GGA-PBEsol predicts that ordered Mg0.5Zn0.5Hf0.25Zr1.75 in I4mm has a near-Fermi-level density of states (DOS, window half-width ≈ 0.4 eV) of 0.925 states/eV per atom.
DFT-LDA predicts that Al1 Pt4 Ta1 in F-43m has a near-Fermi-level density of states (DOS, window half-width ≈ 0.2 eV) of 0.590 states/eV per atom.
r2SCAN meta-GGA gives Li2 Ta3 in I4/mmm (on the lattice of Ta3Cu2) (remark: without LO-TO splitting) an ω_max(Γ) of 479 cm-1.
AM05 predicts that B2 Na1 Nb1 O6 in R-3 has a conduction-band effective mass of 1.33 m_e.
r2SCAN meta-GGA gives B3 In1 N4 in Cm (+1% biaxial strain in the (001) plane) an a-axis lattice constant of 9.572 Å, a unit-cell parameter b of 2.680 Å, a c-axis lattice parameter of 5.689 Å, a density ρ of 4.799 g/cm3, an average nearest-neighbor distance of 1.574 Å and a shortest N–neighbor distance in the first coordination shell of 1.469 Å.
r2SCAN meta-GGA predicts that Cu1 Si1 in Immm has a V/N of 13.8 A^3/atom.
HSE06 hybrid DFT gives ordered CdSe0.6Te0.4 in Imm2 (+1.6% biaxial strain in the (010) plane, other dimensions held) (remark: without LO-TO splitting) an ω_max(Γ) of 181 cm-1.
GLLB-SC predicts that ordered CdAs0.5P1.5 in C2 has a conduction-band effective mass of 0.29 m_e.
HSE06 hybrid DFT gives O6 V2 Zn1 in C2 (remark: doubtful: this method may have relaxed the cell to another structure than the given one) a calculated energy gap of 4.09 eV. In the lab, it shows an optical gap of 2.09 eV (from a Tauc plot for an indirect gap, at an unstated temperature, by diffuse reflectance, on a powder).
r2SCAN+D3(BJ)-ATM gives S2 Se2 Te3 Y4 in C2 a conduction-band effective mass of 0.47 m_e.
GGA-PBEsol gives Nb1 Si6 Ti1 W1 in P2 a bulk modulus K of 191 GPa.
HSE06 hybrid DFT predicts that B2 Cr1 V1 in Amm2 (at 5 GPa) has a V/N of 8.3 A^3/atom.
HISS predicts that Hf1 La1 Mg6 in P4/mmm has a calculated energy gap of 0.00 eV.
r2SCAN meta-GGA predicts that Au1 Ni5 in P4/mmm has a near-Fermi-level density of states (DOS, window half-width ≈ 0.2 eV) of 1.188 states/eV per atom, a spin polarisation near the Fermi level of -75.54 % and a max. atomic spin moment m_s of 0.794 Bohr magnetons.
GGA-PBEsol gives hexagonal MoSi2 (-2.4% biaxial strain in the (10-10) plane) (remark: without LO-TO splitting) an ω_max(Γ) of 455 cm-1. In experiments on unstrained MoSi2 (I4/mmm), the highest zone-centre phonon is 440 cm⁻¹ (Raman scattering).
N12 gives Al2 Pd1 Zr2 in P4/mbm a formation enthalpy of -0.63 eV per atom.